Formula, Symmetry, System, experiment, Method, Result
Sn3N4, I-43d, at 20 GPa, -, PBEsol, enthalpy with the P63/m phase taken as zero -314.8 meV/atom
lithium niobate-type MgTiO3, -, -, MgTiO3 (R-3): volume = 10.25 Å³/atom (diffraction), PBEsol, average volume per atom 10.2 A^3/atom